{"formula": "Ga3P2As", "sg": "I-4m2", "xc": "optB88-vdW", "remark": "doubtful: it includes the strain energy of another functional's geometry", "formation energy from the elements [eV/atom]": -0.39}
{"formula": "GaH2F", "sg": "P4/mmm", "xc": "r2SCAN", "formation energy from the elements [eV/atom]": -0.74}
{"formula": "cubic LaAlO3", "sg": "Pm-3m", "xc": "PBEsol+D3(BJ)", "remark": "doubtful: it includes the strain energy of another functional's geometry", "formation energy from the elements [eV/atom]": -3.47, "measured": "LaAlO3 (perovskite, R-3c): formation enthalpy -1801.6 kJ/mol, or -3.7345 eV/atom (298 K)"}
{"formula": "ordered W0.5Mo0.5S3", "sg": "P4/mmm", "xc": "PBEsol", "formation energy from the elements [eV/atom]": -0.03}
{"formula": "SrH2GeO4", "sg": "I-42d", "xc": "SevenNet-l3i5 (machine-learned potential)", "formation energy from the elements [eV/atom]": -1.84}
{"formula": "NbMoCN", "sg": "P3m1", "xc": "PBE", "formation energy from the elements [eV/atom]": -0.45}
{"formula": "Tl2CdSe2O6", "sg": "R-3m", "xc": "PBE", "formation energy from the elements [eV/atom]": -0.93}
{"formula": "Pd2CoNiO4", "sg": "P2/m", "xc": "optB88-vdW", "remark": "doubtful: it includes the strain energy of another functional's geometry", "formation energy from the elements [eV/atom]": -1.01}
{"formula": "ordered In0.5Sc0.5N", "sg": "P3m1", "xc": "WC", "formation energy from the elements [eV/atom]": -0.86}
{"formula": "RhCuAl2", "sg": "P2/m", "xc": "PBEsol", "formation energy from the elements [eV/atom]": -0.46}
{"formula": "Al2O3", "sg": "R3m", "xc": "r2SCAN", "remark": "doubtful: it includes the strain energy of another functional's geometry", "formation energy from the elements [eV/atom]": -3.26, "measured": "Al2O3 (corundum, R-3c): formation enthalpy -1670 kJ/mol (293 K)"}
{"formula": "VIr2TaO8", "sg": "Cmm2", "xc": "r2SCAN", "formation energy from the elements [eV/atom]": -1.95}
{"formula": "AgCuCl2", "sg": "P4/mmm", "xc": "PW91", "formation energy from the elements [eV/atom]": -0.32}
{"formula": "In2GaNAs2", "sg": "Imm2", "xc": "PBE", "formation energy from the elements [eV/atom]": -0.03}
{"formula": "CaCd2ZnO4", "sg": "P3m1", "xc": "PBE", "remark": "doubtful: it includes the strain energy of another functional's geometry", "formation energy from the elements [eV/atom]": -1.46}
{"formula": "ordered PbS0.25Se0.75", "sg": "Pmm2", "xc": "rev-vdW-DF2", "formation energy from the elements [eV/atom]": -0.59}
{"formula": "ScTaPd2Si2", "sg": "R3m", "xc": "PET-OMat-S (machine-learned potential)", "formation energy from the elements [eV/atom]": -0.56}
{"formula": "aluminum nitride", "sg": "P63/mmc", "xc": "PET-OMat-S (machine-learned potential)", "remark": "doubtful: it includes the strain energy of another functional's geometry", "formation energy from the elements [eV/atom]": -0.95, "measured": "AlN (hexagonal, P63mc): formation enthalpy -318 kJ/mol (298 K)"}
{"formula": "CrTiCN", "sg": "Cm", "xc": "LDA", "remark": "doubtful: it includes the strain energy of another functional's geometry", "formation energy from the elements [eV/atom]": -0.94}
{"formula": "BaSrScTaO6", "sg": "P42/mmc", "xc": "PBEsol", "formation energy from the elements [eV/atom]": -3.29}
{"formula": "Fe2Co3Pt", "sg": "Cmmm", "xc": "PBE", "formation energy from the elements [eV/atom]": -0.02}
{"formula": "potassium dithioferrate", "sg": "C2/c", "xc": "PBE", "remark": "doubtful: it includes the strain energy of another functional's geometry", "formation energy from the elements [eV/atom]": -0.84}
{"formula": "RuNbO4", "sg": "Cmmm", "xc": "LDA", "remark": "doubtful: it includes the strain energy of another functional's geometry", "formation energy from the elements [eV/atom]": -2.18}
{"formula": "Al3B5N4P4", "sg": "Cm", "xc": "PET-MAD-S 1.6 (machine-learned potential)", "formation energy from the elements [eV/atom]": -0.43}
{"formula": "InCl3", "case": "sheet", "xc": "PBEsol", "formation energy from the elements [eV/atom]": -1.19}
{"formula": "CaMgV2P4", "sg": "P4/mmm", "xc": "WC", "remark": "doubtful: it includes the strain energy of another functional's geometry", "formation energy from the elements [eV/atom]": -0.37}
{"formula": "L12 scandium trialuminide", "xc": "PBEsol", "formation energy from the elements [eV/atom]": -0.48, "measured": "formation enthalpy -174 kJ/mol (L12 ordered cubic, 300 K)"}
{"formula": "MgSrO4", "sg": "I422", "xc": "PBEsol+D3", "formation energy from the elements [eV/atom]": -1.76}
{"formula": "In3AlSb4", "sg": "Cm", "case": "Cm order with 42% unlike pairs", "xc": "r2SCAN", "formation energy from the elements [eV/atom]": -0.24}
{"formula": "CuZnO2", "sg": "P3m1", "xc": "PBE", "formation energy from the elements [eV/atom]": -0.93}
{"formula": "AsNbTe4", "case": "two-dimensional (2D) nanosheet", "xc": "PET-OMat-S (machine-learned potential)", "formation energy from the elements [eV/atom]": -0.08}
{"formula": "VPt2NiSi2", "sg": "Pmc21", "xc": "SevenNet-0 (machine-learned potential)", "formation energy from the elements [eV/atom]": -0.59}